DFT results

Compound  Symmetry  Case  Method  Remark  Result  expt.
hexagonal Ca-Ag-Ga compound CaAg<sub>2</sub>Ga<sub>3</sub>  #191  same cell size and shape as SrAg<sub>2</sub>Ga<sub>3</sub>  r²SCAN  -  electronic DOS in a window of about ±0.2 eV centered on the Fermi energy 0.275 states/eV per atom  -
AlB2-type ScB<sub>2</sub>  -  -  r²SCAN  -  heat of formation -0.9 eV per atom  formation enthalpy = -63.3 kcal/mol (298 K)
ScSb<sub>3</sub>Se<sub>4</sub>Te<sub>2</sub>  -  nanosheet, ΔL/L<sub>0</sub> = +3% along the in-plane direction orthogonal to a shortest lattice vector, other dimensions clamped  LDA  doubtful  ionization potential (IP) 5.9 eV  -
monoclinic C<sub>14</sub>H<sub>14</sub>I<sub>6</sub>Sn  #9  at 3 GPa  r²SCAN  -  largest Sn–ligand distance in the first coordination shell 2.944 Å; volume change -19.29 %  -
orthorhombic vanadium tantalum germanide (V<sub>2</sub>TaGe<sub>6</sub>)  #21  -  AM05  doubtful: it includes the strain energy of another functional's geometry  heat of formation -0.3 eV per atom  -
LaOsAl4  Pmma  +1.2% biaxial strain in the (010) plane  BEEF-vdW  -  electronic DOS in a window of about ±0.4 eV centered on the Fermi energy 0.427 states/eV per atom; average in-plane normal stress (+ tensile, − compressive) 1.691 GPa  -
trigonal Ca<sub>3</sub>Al<sub>3</sub>Ge<sub>2</sub>NbO<sub>14</sub>  #150  same cell size and shape as Ca<sub>3</sub>Al<sub>3</sub>Si<sub>2</sub>NbO<sub>14</sub>  TASK  -  calculated band gap E<sub>g</sub> 5.0 eV  -
GdPdBi  F-43m  -  SCAN+rVV10  -  magnetic moment per atom 2.3 μ_B/atom  -
triclinic C<sub>20</sub>H<sub>12</sub>N<sub>4</sub>NiS<sub>8</sub>  #2  at 3 GPa  HISS  -  magnetic moment per atom 0.0 μ_B/atom  -
hexagonal iron gallium carbide (Fe<sub>2</sub>GaC)  #187  biaxially strained by -3% in the (10-10) plane  PBEsol  -  lattice constant c 11.44 Å; density ρ 8.021 g cm⁻³; ⟨d<sub>NN</sub>⟩ 2.036 Å; shortest center-to-vertex distance in the Ga coordination polyhedron 2.511 Å; largest Ga–ligand distance in the first coordination shell 2.891 Å; out-of-plane strain normal to (10-10) 3.282 %  -
Heusler Co2FeGe  Fm-3m  -  PET-OMat-S (machine-learned potential)  -  longitudinal wave speed c<sub>L</sub> in a polycrystal 5.388 km/s; transverse sound velocity v<sub>t</sub> of the polycrystalline aggregate 2.694 km/s; Θ<sub>D</sub> (elastic) 395.3 K  -
rock-salt BaS  #225  +2.4% biaxial strain parallel to (111), zero out-of-plane strain  PBEsol  without LO-TO splitting  highest phonon wavenumber at q = 0 (without LO–TO splitting) 130 cm⁻¹  unstrained BaS (Fm-3m): highest zone-centre phonon = 150 cm⁻¹ (infrared reflection TO mode)
tetragonal Mg-Pd-Zn compound MgPd<sub>5</sub>Zn<sub>2</sub>  #139  -  PET-MAD-S 1.6 (machine-learned potential)  -  lowest q = 0 optical phonon frequency ν<sub>opt</sub> (minus sign if imaginary) 104.4 cm⁻¹  -
orthorhombic Cu<sub>2</sub>ZnSiS<sub>4</sub>  #31  +0.75% axial strain in the [001] direction  r²SCAN  -  calculated band gap E<sub>g</sub> 1.8 eV  unstrained Cu2ZnSiS4 (orthorhombic, wurtzite-derived, Pmn21): band gap = 3.25 eV
Y4AlS3  I4/mmm  -  PET-OMat-S (machine-learned potential)  -  compression modulus 75 GPa  -
Hf4MoCN4  I4mm, tetragonal  -  MS0  -  heat of formation -1.3 eV per atom  -
monoclinic Na<sub>6</sub>CrFeSi<sub>2</sub>C<sub>2</sub>O<sub>14</sub>  #6  -  LDA+U  not the ground state  magnetic moment per atom 0.3 μ_B/atom  -
Cd5HgSSe5  P3m1  -  PBEsol  -  compression modulus 53 GPa  -
Zr6NiSn2  P-62m  -  PBEsol  -  volume 21 Å^3/atom  -
rhombohedral TeO<sub>3</sub>  #167  -  SG4  -  compression modulus 97 GPa  -
tetragonal niobium palladium silicide (NbPd<sub>5</sub>Si)  #123  -  PBEsol+DMFT  -  largest local d moment surviving at long times in the paramagnet 0.411 Bohr magnetons; largest instantaneous d-shell magnetic moment 1.787 Bohr magnetons; quasiparticle mass enhancement 1.158  -
ScRhSnAl4  P4/mmm  +1% biaxial strain in the (100) plane  r2SCAN+SOC  -  electronic DOS in a window of about ±0.2 eV centered on the Fermi energy 0.305 states/eV per atom  -
orthorhombic ordered Sn<sub>0.5</sub>Si<sub>2.5</sub>C  #25  -  r²SCAN  -  largest C–ligand distance in the first coordination shell 1.612 Å  -
trigonal Hf<sub>2</sub>SnSSe<sub>5</sub>  #156  biaxially strained by -1% in the (0001) plane  HSE06+D3  -  out-of-plane strain normal to (0001) 0.463 %  -
IrMn3Ag2  Pm  -  PBEsol  -  magnetic moment per atom 0.6 μ_B/atom  -
Hf2VGe2  P4/mbm  -  optB88-vdW  -  electronic DOS in a window of about ±0.2 eV centered on the Fermi energy 0.554 states/eV per atom  -
Rh2Ag  P-3m1  -  r²SCAN  -  electronic DOS in a window of about ±0.2 eV centered on the Fermi energy 1.118 states/eV per atom; average electron speed at the Fermi level 3.792 10⁵ m/s  -
MnAu2Ga  Fm-3m  -  HSE06  -  magnetic moment per atom 1.1 μ_B/atom  -
C8H4N2O2  P21/c  -  optPBE-vdW  -  calculated smallest direct gap 3.195 eV  -
trigonal ruthenium cobalt nickel germanide (RuCo<sub>2</sub>NiGe<sub>2</sub>)  #156  -  PBEsol  -  C44 51.63 GPa; VRH Poisson's ratio 0.425; longitudinal wave speed c<sub>L</sub> in a polycrystal 5.233 km/s; transverse sound velocity v<sub>t</sub> of the polycrystalline aggregate 1.886 km/s; Θ<sub>D</sub> (elastic) 279.8 K  -
rhombohedral Au-Ag compound Au<sub>2</sub>Ag<sub>3</sub>  #166  -  SevenNet-l3i5 (machine-learned potential)  -  compression modulus 114 GPa  -
monoclinic GeH<sub>3</sub>BCl<sub>5</sub>PSn  #11  at 1 GPa  r2SCAN-L  -  calculated smallest direct gap 2.126 eV  -